TaMnP (Pnma): calculated and measured properties

Néel temperature. In the lab it is 242 K (by electrical resistivity, the higher of two crystals, the other at 225 K). Calculations give 721 K with r2SCAN.